DFT results

Q: What does MS-B86bl give for ordered Mo0.5W0.5 (Amm2, #38) (remark: doubtful)?
A: The density of states within about 0.2 eV of the Fermi level is 0.477 states/eV per atom.

Q: What does DFT (r2SCAN) give for the Ti-Cu-Al compound Ti2CuAl3 (R-3m, #166)?
A: The volume is 15.1 Å³/atom.

Q: What does hybrid DFT (HSE06) give for the Zr-Pd-Au compound ZrPd3Au2 (Cmmm, #65) (+2% biaxial strain in the (001) plane, other dimensions held)?
A: The density of states within about 0.2 eV of the Fermi level is 0.280 states/eV per atom, the energy relative to the unstrained cell is 13.65 meV/atom and the mean in-plane stress, positive in tension is 6.200 GPa.

Task: estimate the DFT (r2SCAN) result for lanthanum lutetium sulfide (LaLuS3) (Pnma, #62) (remark: without LO-TO splitting).
Answer: top optical phonon 350 cm-1

Task: estimate the DFT (r2SCAN) result for LaSeO (Cmce).
Answer: volume 21.0 Å³/atom

Q: What does DFT (PBEsol) give for GeO8Sn2Zr (I-4, #82) (remark: doubtful)?
A: The hole mass (harmonic mean over directions) is 2.826 m_e.

Q: What does vdW-DF-C09 give for scandium aluminum nitride (ScAl2N3) (Imm2, #44)?
A: The energy of formation is -1.80 eV/atom.

Task: estimate the DFT (r2SCAN) result for the Y-Sc-Cu-Ni compound YScCuNi (F-43m, #216).
Answer: density 5.873 g/cm³, mean distance to the nearest neighbour 2.865 Å, lattice constant a 6.617 Å and mean distance from the Cu site to its 8 nearest neighbours 2.865 Å

Q: What does PBEsol+DMFT give for CrPt5 (P-62m) (remark: not the ground state)?
A: The largest lasting moment of a d shell in the paramagnet is 3.125 μB and the largest instantaneous moment of a d shell is 3.486 μB.

Q: What does DFT (PBEsol) give for stannite Cu2GeHgTe4 (I-42m, #121)?
A: The shear modulus (Hill average) is 21.09 GPa, the Young's modulus (Hill average) is 55.99 GPa, the elastic constant C11 is 72.51 GPa, the elastic constant C12 is 45.47 GPa, the elastic constant C13 is 45.36 GPa and the elastic constant C33 is 68.97 GPa.

Q: What does TPSS give for the Ti-Ta-Mn-Pt compound TiTaMnPt (F-43m, #216)?
A: The density of states within about 0.2 eV of the Fermi level is 1.165 states/eV per atom and the mean Fermi velocity is 3.089 10⁵ m/s.

Q: What does SCAN0 give for ordered Ga0.2Al0.8P (I-4m2, #119)?
A: The calculated band gap is 3.09 eV.

Task: estimate the hybrid DFT (HSE06) result for the Ti-W compound TiW3 (Immm, #71).
Answer: volume 15.8 Å³/atom

Task: estimate the WC result for the Zr-V-Co compound ZrVCo (Imma, #74) (remark: doubtful: it includes the strain energy of another functional's geometry).
Answer: energy of formation -0.25 eV/atom

Task: estimate the DFT (PBEsol) result for tin lead silicide (Sn2Pb5Si) (P3m1, #156).
Answer: energy of formation 0.32 eV/atom

Task: estimate the LDA+SOC result for the Ni-Cu-Sn compound Ni2CuSn (I4/mmm, #139) (+2% biaxial strain in the (001) plane, other dimensions held).
Answer: calculated band gap 0.00 eV

Task: estimate the DFT (r2SCAN) result for Ca3WO6 (C2/m) (+3% uniaxial strain along [100]) (remark: without LO-TO splitting).
Answer: top optical phonon 816 cm-1
Measurements on unstrained Ca3WO6 (P21/c) find a highest zone-centre phonon of 811 cm⁻¹ (powder, Raman).

Task: estimate the DFT (r2SCAN) result for InSbSe2 (R-3m).
Answer: volume 27.2 Å³/atom

Q: What does hybrid DFT (HSE06) give for MoCrB2 (Amm2)?
A: The energy of formation is -0.25 eV/atom.

Q: What does hybrid DFT (HSE06) give for magnesium beryllium zinc sulfide (MgBeZn2S4) (P3m1, #156)?
A: The volume is 19.2 Å³/atom.

Task: estimate the DFT (r2SCAN) result for GaGeIO6 (P312).
Answer: hole mass (harmonic mean over directions) 0.560 m_e

Q: What does DFT (r2SCAN) give for tantalum arsenide (TaAs) (P-62m, #189) (remark: without LO-TO splitting)?
A: The top optical phonon is 282 cm-1.
As measured, TaAs (I41md) has a highest zone-centre phonon of 261 cm⁻¹ (at room temperature, by polarised Raman scattering, on a single crystal).

Task: estimate the AM05 result for NaLi3HfS4 (P-43m).
Answer: calculated band gap 3.57 eV

Q: What does r2SCAN+D3(BJ) give for S2Se4Zr3 (R3, #146) (+2% uniaxial strain along [0001])?
A: The volume is 25.1 Å³/atom.